{"formula": "ordered Mg0.5Zn0.5SiO3", "sg": "R3", "case": "at the lattice parameters of MgZnGe2O6", "xc": "revPBE", "calculated energy band gap [eV]": 3.36}
{"formula": "LiTaO3 (lithium tantalate)", "sg": "Cmcm", "xc": "HSE06@PBE", "calculated energy band gap [eV]": 5.53, "measured": "LiTaO3 (R3c): band gap 4.6 eV"}
{"formula": "Sc3AlO6", "sg": "Cm", "case": "+1.6% axial strain in the [010] direction", "xc": "PBEsol", "calculated energy band gap [eV]": 3.71}
{"formula": "PbTiO3", "sg": "Amm2", "xc": "PBE0", "calculated energy band gap [eV]": 4.12}
{"formula": "orthorhombic InS", "sg": "Pnnm", "xc": "r²SCAN0", "calculated energy band gap [eV]": 2.50, "measured": "band gap 2.11 eV (orthorhombic, single crystal, 10 K, optical absorption)"}
{"formula": "ordered Sn0.25Si0.75O2", "sg": "Cmmm", "case": "-2.4% axial strain in the [001] direction", "xc": "HSE06", "calculated energy band gap [eV]": 5.99}
{"formula": "Na2O", "sg": "P63/mmc", "xc": "HSE06", "calculated energy band gap [eV]": 2.89}
{"formula": "WMoTe4", "case": "sheet", "xc": "WC", "calculated energy band gap [eV]": 1.07}
{"formula": "ordered In0.75Al0.25P", "sg": "Amm2", "case": "+1% axial strain in the [010] direction", "xc": "HSE06@PBE", "calculated energy band gap [eV]": 1.58, "measured": "In0.75Al0.25P (alloy, P63mc): band gap 2.05 eV (nanostructure, 300 K, cathodoluminescence)"}
{"formula": "MgZn2O3", "sg": "Cmc2_1", "case": "+1.6% strain along the [010] axis, no transverse cell relaxation", "xc": "HSE06@PBE", "calculated energy band gap [eV]": 3.02, "measured": "MgZn2O3 (alloy, P63mc): band gap 3.99 eV (film, optical transmission)"}
{"formula": "BiTaAs2Cl2", "sg": "P-6m2", "xc": "PBEsol", "calculated energy band gap [eV]": 0.00}
{"formula": "Sc2O3", "sg": "R-3c", "xc": "rev-vdW-DF2", "calculated energy band gap [eV]": 4.18, "measured": "Sc2O3 (Ia-3): band gap 5.9 eV (single crystal)"}
{"formula": "ordered Sn1.5Ge1.5N4", "sg": "Pm", "case": "+2.25% isotropic strain within the (001) plane", "xc": "HSE03", "calculated energy band gap [eV]": 1.79}
{"formula": "CuSiSb2", "sg": "P4/mmm", "case": "at 2 GPa", "xc": "PBE", "calculated energy band gap [eV]": 0.00}
{"formula": "Pb4NF4Cl", "sg": "Cm", "case": "on the lattice of Sn4NF4Cl", "xc": "LDA", "calculated energy band gap [eV]": 1.19}
{"formula": "PbSi5C4Ge2", "sg": "P3m1", "xc": "GFN1-xTB (tight binding)", "calculated energy band gap [eV]": 0.00}